Computed values

Compound & Symmetry & measured & Theory & Volume [Å³ per atom] \\
\hline
Hf2Mn3Fe & P63/mmc & - & r2SCAN & 15 \\
cesium hydride (CsH) & Cmcm & CsH (Fm-3m): volume 32.40 Å³/atom (diffraction) & r2SCAN+rVV10 & 28 \\
nickel trifluoride (NiF₃) & Fm3̄m & - & r2SCAN+U & 13 \\
NbV₂Ru & Fm3̄m & - & r2SCAN & 14 \\
Li₂ZnSn₅ & I4̄2d & - & r2SCAN & 27 \\
Na₂FeCl₄ & Pbam & - & r2SCAN+U+rVV10 & 22 \\
KMnBr₃ & Pnma & - & r2SCAN+U & 29 \\
K₂CaTa₂O₇ & I4/mmm & - & r2SCAN & 14 \\
rhenium pentachloride (ReCl₅) & C2/c & - & r2SCAN+rVV10 & 24 \\
CsAsS2 & P21/c & - & r2SCAN & 36 \\
ZrMoI₇ & Cm & - & r2SCAN+rVV10 & 39 \\
CsAgZrSe₃ & Cmcm & - & r2SCAN+rVV10 & 28 \\
Tc₄N₃ & I4/mmm & - & r2SCAN & 11 \\
β-SnS & Cmcm & SnS (Pnma): volume 24.54 Å³/atom (diffraction) & PBE & 25 \\
cesium tetraiodomercurate (Cs₂HgI₄) & P2₁/m & Cs2HgI4 (P21): volume 50.80 Å³/atom (diffraction) & r2SCAN & 50 \\
Cu₂TcO₄Cl₃ & P2₁ & - & r2SCAN & 19 \\
Ag₂SiP₂ & I4̄2d & - & r2SCAN+rVV10 & 18 \\
RbAg3S2 & C2/m & volume 23.08 Å³/atom (diffraction) & PBE & 24 \\
Tl₂Bi₂CuO₅ & P4 & - & r2SCAN+rVV10 & 21 \\
Ba₂TiTaO₆ & Fm3̄m & - & r2SCAN & 13 \\
Ag2Nb4O11 & P-1 & Ag2Nb4O11 (Cc): volume 12.12 Å³/atom (diffraction) & r2SCAN & 13 \\
FeInIrO₆ & P3 & - & r2SCAN+U & 11 \\
CsRbSe & P4/nmm & - & r2SCAN+rVV10 & 45 \\
BaCu₂ZrS₄ & Pc & - & r2SCAN & 21 \\